[HSE06] OZn (I4cm), Mg substituting for Zn, 1-in-16 replacement: calculated widest gap in the density of states around EF = 2.766 eV, calculated HOMO-LUMO gap = 2.766 eV; vs measured: undoped OZn (P63mc): band gap 3.37 eV (powder, 10 K, photoluminescence)